r2SCAN run on monoclinic Rb4GeO4 (space group P21/c) finished: second-order elastic constant C46 = 0.1 GPa
r2SCAN run on tetragonal YPtAl5 intermetallic (space group P4/mmm) finished: real part of the dielectric function at 633 nm = 3.5, imaginary part of the relative permittivity at 633 nm = 20
r²SCAN+rVV10 run on monoclinic VS2Cl2 (space group C2/m) finished: EFG Vzz (V) = 5.59 ×10²¹ V/m², V quadrupolar asymmetry parameter ηQ = 0.06, magnitude of the V quadrupole coupling constant = 7.03 MHz, highest NQR transition frequency for V = 1.51 MHz, EFG Vzz (Cl) = -12.5 ×10²¹ V/m², Cl quadrupolar asymmetry parameter ηQ = 0.84
r²SCAN+rVV10 run on monoclinic GeTaTe6 (space group C2/m) finished: tellurium 5s band centre (filled states only, Fermi level at zero) = -11.67 eV, 5p orbital population per Te atom (occupied states) = 4.1, tellurium 5p band centre (filled states only, Fermi level at zero) = -3.43 eV
r²SCAN+rVV10 run on monoclinic Th4SiPTe2 (space group P2/m) finished: resistivity × MFP, worst axis = 42.4 ×10⁻¹⁶ Ω m²
r²SCAN+U run on monoclinic Li2Cr2PaO7 (lithium chromium protactinium oxide) (space group Cm) finished: effective density of states in the valence band at room temperature = 9.8e+19 cm⁻³, ΔE to next VB (same spin) = 0.66 eV, ΔE to VB top of opposite spin = 1.69 eV
r²SCAN+rVV10 run on monoclinic CaSb2S4 (space group C2) finished: second-order elastic constant C46 = -0.6 GPa
r²SCAN+rVV10 run on triclinic C28H12F4N4O2S2 (space group P-1) finished: second-order elastic constant C24 = -0.4 GPa, second-order elastic constant C25 = 0.4 GPa, second-order elastic constant C26 = -3.0 GPa, second-order elastic constant C34 = 4.0 GPa, second-order elastic constant C35 = 9.3 GPa, second-order elastic constant C36 = 1.9 GPa
r2SCAN run on monoclinic FrGa(SeO4)2 (space group C2/m) finished: average Bader volume per Fr atom = 40.9 Å^3, average Bader volume per Ga atom = 6.8 Å^3, average Bader volume per Se atom = 8.3 Å^3, average Bader volume per O atom = 15.8 Å^3
r2SCAN run on monoclinic ThRuIn intermetallic (space group C2/m) finished: formation enthalpy = -0.6 eV/atom
r2SCAN run on monoclinic Pd8Ga2B (palladium gallium boride) (space group C2/m) finished: Pd–B nearest-neighbor distance = 2.09 Å, Pd–Ga nearest-neighbor distance = 2.46 Å
r²SCAN+rVV10 run on monoclinic RbPuVS4 (rubidium plutonium vanadium sulfide) (space group P21/m) finished: m(Pu) = 4.80 Bohr magnetons, m(V) = 0.82 Bohr magnetons
r2SCAN run on tetragonal La2PdCuAs2O2 (space group P-4m2) finished: dip position in the reflection spectrum = 740 nm, reflectance at the local minimum of the reflection spectrum = 12 %
r2SCAN run on Fe3Pt (space group R-3m) finished: net magnetic moment μ = 2.3 μB/atom [expt.: Fe0.75Pt0.25 (Pm-3m): saturation moment per atom = 2.15 μB]
r2SCAN run on hexagonal ScZn3 intermetallic (space group P63/mmc) finished: resistivity × MFP, worst axis = 14.6 ×10⁻¹⁶ Ω m²
r2SCAN run on La2PtCu (space group Pmc21) (remark: metallic, and in good metals electrons carry most of the heat) finished: K/G = 4.36, longitudinal wave velocity = 3.22 km/s, speed of sound (transverse waves) = 1.35 km/s, average acoustic velocity = 1.53 km/s, Debye temperature (ΘD) = 155 K, minimum lattice thermal conductivity = 0.38 W/m-K
r2SCAN run on monoclinic Hf2Ti4C3P3 (space group C2/c) finished: EFG Vzz (Hf) = -8.56 ×10²¹ V/m², Hf quadrupolar asymmetry parameter ηQ = 0.22, magnitude of the Hf quadrupole coupling constant = 698 MHz, highest NQR transition frequency for Hf = 149 MHz
r2SCAN run on tetragonal Rh4PdAl5 intermetallic (space group P4/mmm) finished: formation enthalpy = -1.1 eV/atom
r2SCAN run on LaPd4Sn12 (space group Im-3) finished: Sn quadrupolar asymmetry parameter ηQ = 0.43
r2SCAN run on orthorhombic RuPdZnSn intermetallic (space group Pmmm) finished: average Bader volume per Ru atom = 17.5 Å^3, average Bader volume per Pd atom = 17.0 Å^3, average Bader volume per Zn atom = 11.6 Å^3, average Bader volume per Sn atom = 15.4 Å^3
r2SCAN run on Gd6Co2Al (space group Immm) finished: 5d orbital population per Gd atom (occupied states) = 2.2, gadolinium 5d band centre (filled states only, Fermi level at zero) = -1.51 eV, 4f orbital population per Gd atom (occupied states) = 7.0, gadolinium 4f band centre (filled states only, Fermi level at zero) = -5.34 eV, 3d orbital population per Co atom (occupied states) = 7.8, cobalt 3d band centre (filled states only, Fermi level at zero) = -2.02 eV
r2SCAN run on triclinic MgPd8Te2 (magnesium palladium telluride) (space group P-1) finished: Fermi-level density of states = 0.39 per eV per atom
HSE06 run on triclinic V(SO4)2 (vanadium(IV) sulfate) (space group P1) finished: computed VBM–CBM gap = 2.4 eV
r2SCAN run on tetragonal Hf2CuAg3 intermetallic (space group P4mm) finished: Bader partial charge averaged over Hf sites = 1.48 e, Bader partial charge averaged over Cu sites = -0.64 e, Bader partial charge averaged over Ag sites = -0.78 e